DFT results

Within MACE-MPA-0 (machine-learned potential), InGa₅NPSb₄ (Pmm2) (remark: without LO-TO splitting) is found to have a highest optical phonon frequency at Γ of 472 1/cm.
Within DFT-LDA, SrCaAuSb (F4̄3m) (remark: without LO-TO splitting) is found to have a highest optical phonon frequency at Γ of 158 1/cm.
Within DFT (PBEsol), HgZn4STe4 (R3m) (-0.5% uniaxial strain along [1-100]) (remark: without LO-TO splitting) is found to have a highest optical phonon frequency at Γ of 302 1/cm.
LaPbSbO6 (P312) (+2% biaxial strain in the (11-20) plane) was studied in DFT (PBEsol) (remark: without LO-TO splitting), where its highest optical phonon frequency at Γ equals 623 1/cm.
Within PET-MAD-S 1.6 (machine-learned potential), BiNbO₄ (C2/c) (remark: without LO-TO splitting) is found to have a highest optical phonon frequency at Γ of 740 1/cm. Measurements on BiNbO4 (Pnna) find a highest zone-centre phonon of 894 cm⁻¹ (powder, Raman scattering at room temperature).
Within PET-OMat-S (machine-learned potential), In₃Ga₄P₄As₃ (R3m) (remark: without LO-TO splitting) is found to have a highest optical phonon frequency at Γ of 345 1/cm.
Cu2Ga2SeTe3 (C2) was studied in DFT (PBEsol) (remark: without LO-TO splitting), where its highest optical phonon frequency at Γ equals 223 1/cm.
Within DFT-LDA, Ni₂CuSn (I4/mmm) (biaxial ε∥ = +2%, (001) plane) (remark: without LO-TO splitting) is found to have a highest optical phonon frequency at Γ of 248 1/cm.
Within GFN1-xTB (tight binding), ordered GaP₀.₅As₀.₂₅Sb₀.₂₅ (I4̄2m) (remark: without LO-TO splitting) is found to have a highest optical phonon frequency at Γ of 304 1/cm.
Sc2SbBi (P63/mmc) (+1.5% biaxial strain in the (0001) plane) was studied in DFT (PBEsol) (remark: without LO-TO splitting), where its highest optical phonon frequency at Γ equals 244 1/cm.
Within DFT (r2SCAN), In8SnPb (C2/m) (remark: without LO-TO splitting) is found to have a highest optical phonon frequency at Γ of 107 1/cm.
Within DFT (r2SCAN), RbScGeCl6 (P312) (-0.75% biaxial strain in the (10-10) plane) (remark: without LO-TO splitting) is found to have a highest optical phonon frequency at Γ of 306 1/cm.
Within MACE-MPA-0 (machine-learned potential), β-W (+1% [110] uniaxial strain) (remark: without LO-TO splitting) is found to have a highest optical phonon frequency at Γ of 185 1/cm.
Within DFT (r2SCAN), CdCuOS (P4/nmm) (biaxial ε∥ = -0.75%, (100) plane) (remark: without LO-TO splitting) is found to have a highest optical phonon frequency at Γ of 599 1/cm.
Within DFT (PBEsol), SrSiO3 (R-3) (remark: without LO-TO splitting) is found to have a highest optical phonon frequency at Γ of 768 1/cm.
MgLuPt2Al2 (P-3m1) was studied in MACE-MPA-0 (machine-learned potential) (remark: without LO-TO splitting), where its highest optical phonon frequency at Γ equals 322 1/cm.
MgZnAl (F-43m) was studied in AM05 (remark: without LO-TO splitting), where its highest optical phonon frequency at Γ equals 248 1/cm.
chalcopyrite ZnGeP2 (I-42d) (+1% biaxial strain in the (110) plane) was studied in hybrid DFT (HSE06) (remark: without LO-TO splitting), where its highest optical phonon frequency at Γ equals 394 1/cm. As measured, unstrained ZnGeP2 (I-42d) has a highest zone-centre phonon of 399 cm⁻¹ (optical phonon spectroscopy).
LiAgIn₂ (Fm3̄m) was studied in GAM (remark: without LO-TO splitting), where its highest optical phonon frequency at Γ equals 305 1/cm.
Within PET-OMAD-S (machine-learned potential), HfSeH2 (Pmn21) (+1% uniaxial strain along [100]) (remark: without LO-TO splitting) is found to have a highest optical phonon frequency at Γ of 1389 1/cm.
Within Tersoff (force field), beta-BeO (+1% [110] uniaxial strain) (remark: without LO-TO splitting) is found to have a highest optical phonon frequency at Γ of 1959 1/cm. In experiments on unstrained BeO (bromellite, P63mc), the highest zone-centre phonon is 1097 cm⁻¹ (Raman).
Au₂CuAl (P4/mmm) was studied in PET-OMAD-S (machine-learned potential) (remark: without LO-TO splitting), where its highest optical phonon frequency at Γ equals 224 1/cm.
rhombohedral WS₂ (-2.4% [11̄00] uniaxial strain) was studied in optB88-vdW (remark: without LO-TO splitting), where its highest optical phonon frequency at Γ equals 429 1/cm. Experimentally, WS2 (P63/mmc) has a highest zone-centre phonon of 438 cm⁻¹ (at 300 K, by infrared reflectance, on a pressed pellet).
MgAl (P4/mmm) was studied in DFT (r2SCAN) (remark: without LO-TO splitting), where its highest optical phonon frequency at Γ equals 289 1/cm.